First-principles data

At the GGA-PBE level, WSeTe in No. 164 shows a calculated E_g (direct) of 1.389 eV.

At the r2SCAN+D3(BJ) level, the (001) surface of Ag2CO3 in P21/m (14.8 Å film) shows a calculated E_g (direct) of 1.240 eV.

According to HSE06@PBE, the Al6P3Sb2As(100) surface in No. 5 (d_slab = 18.4 Å) has a calculated E_g (direct) of 1.365 eV.

According to HSE, Li4AgCl5 in I4/mmm has a calculated E_g (direct) of 5.458 eV.

At the LDA level, Ge2SeTe in No. 26 shows a calculated E_g (direct) of 0.688 eV.

According to rev-vdW-DF2, a 2D sheet of monoclinic InSe (2 monolayers) has a calculated E_g (direct) of 1.500 eV. Experiment gives bulk InSe (hexagonal layered) a smallest direct gap of 1.4 eV.

According to GGA-PBE, the Ta2O5(010) surface in No. 65 (d_slab = 19.7 Å) has a calculated E_g (direct) of 1.992 eV. Measurements on bulk Ta2O5 (Amm2) find a band gap of 4.0 eV (powder, diffuse reflectance).

According to HSE06@PBE, the ZnSiN2(11-20) surface in No. 156 (d_slab = 4.6 Å) has a calculated E_g (direct) of 2.460 eV.

At the HSE06@PBE level, orthorhombic tridymite (SiO2) in C2221 shows a calculated E_g (direct) of 7.388 eV. Experimentally, SiO2 (P42/mnm) has an optical gap of 8.75 eV (single crystal, 290 K, optical absorption threshold).

At the optB88-vdW level, β-Si3N4 shows a calculated E_g (direct) of 4.585 eV. As measured, Si3N4 (γ, spinel, Fd-3m) has a band gap of 5.05 eV.

At the GGA-PBE level, the (010) surface of SiGeO4 in Cmmm (15.5 Å film) shows a calculated E_g (direct) of 2.070 eV.

At the HSE06@PBE level, MgSnO3 in No. 12 shows a calculated E_g (direct) of 3.421 eV.

According to GGA-PBE, HfZrO4 in No. 4 has a calculated E_g (direct) of 4.148 eV.

According to LAK, Al2PAs in No. 160 has a calculated E_g (direct) of 3.026 eV.

At the PBE0@PBE level, the rock-salt RbBr(110) surface in No. 225 (d_slab = 9.7 Å) shows a calculated E_g (direct) of 5.700 eV. In experiments on bulk RbBr (Fm-3m), the band gap is 7.7 eV (single crystal).

At the HSE06@PBE level, the Ga3PAs2(010) surface in No. 44 (d_slab = 17.8 Å) shows a calculated E_g (direct) of 1.916 eV.